| Compound | Symmetry | Case | Theory | Remark | Highest Γ-point phonon frequency [1/cm] | expt. |
|---|---|---|---|---|---|---|
| LiAsF6 | R-3 | +1.12% shear strain between [11-20] and [1-100] | DFT-PBEsol | without LO-TO splitting | 665 | unstrained LiAsF6 (R-3): highest zone-centre phonon = 712 cm⁻¹ (powder, infrared absorption) |